According to GW (G0W0 from PBE), LiOH [P4/nmm, no. 129] (ε = -2.4% along [110], all other strain components zero) has a calculated smallest direct gap of 7.501 eV.

According to PBE+U, Na₂Mn₃O₄ [C2/c, no. 15] has a largest spin moment on one atom of 4.530 μB.

Measurements on ThGa (Pnma) find a volume of 25.58 Å³/atom (diffraction). According to DFT-PBEsol, ThGa [R3̄m, no. 166] has a volume of 26.5 Å³/atom.

At the DFT-PBE level, MnFePt [Cm, no. 8] shows a density of states within about 0.4 eV of the Fermi level of 1.211 states/eV per atom and a largest spin moment on one atom of 2.694 μB.